Experiment gives GaAs (F-43m) an ionisation energy of 5.4 eV (clean surface prepared in UHV, approximate). DFT (PBEsol) gives a WZ GaAs(101̄0) slab (6.9 Å thick) a VBM depth below vacuum of 5.01 eV.
DFT (PBEsol) gives a baddeleyite-type NbNO(0 1 0) slab (5.0 Å thick) a VBM depth below vacuum of 3.23 eV.
Measurements on the (110) surface of InSb (F-43m) find an ionisation energy of 4.77 eV (single crystal, (110) face, 300 K, p-type, 5e14 cm-3, photoelectric emission). DFT (PBE) gives an InSb(1 1 0) slab (7.0 Å thick) a VBM depth below vacuum of 4.59 eV.
PBE+D3(BJ) gives the (11-20) surface of InGaAs2 in P3m1 (8.4 Å film) a VBM depth below vacuum of 5.00 eV.
PBE+D3(BJ) predicts that a 2D form of WSSe in R3m (1-layer) (remark: doubtful) has a VBM depth below vacuum of 5.73 eV.
r2SCAN meta-GGA gives an ordered Ga₀.₂₅Al₀.₇₅As(0 1 0) slab in Cm (9.9 Å thick) a VBM depth below vacuum of 5.64 eV.
HSE06@PBE predicts that the (110) surface of 3C-SiC in F-43m (9.3 Å film, hydrogen-capped) has a VBM depth below vacuum of 5.69 eV.
DFT (PBEsol) gives a (0001) film of Al2O3 (about 13 Å thick) a VBM depth below vacuum of 6.60 eV.
HSE06 hybrid DFT predicts that neutral V_C in a sheet of GeC (32-atom supercell) (remark: doubtful) has a VBM depth below vacuum of 5.13 eV.
r2SCAN meta-GGA predicts that a sheet of Cr3AlO4Cl4 in Amm2 (1 layer) (remark: doubtful) has a VBM depth below vacuum of 6.47 eV.
Experimentally, SnSe (orthorhombic (GeS-type, Pnma)) has an ionisation energy of 4.92 eV ((100) face, XPS secondary cut-off). HSE06 hybrid DFT predicts that a rock-salt SnSe(0 0 1) slab (17.8 Å thick) has a VBM depth below vacuum of 4.12 eV.
As measured, SnS2 (P-3m1) has an ionisation energy of 6.44 eV (single crystal, 300 K, slight surface contamination, possible band bending, XPS). HSE06 hybrid DFT predicts that a sheet of 4H-SnS2 in P63mc (3 layers) has a VBM depth below vacuum of 7.25 eV.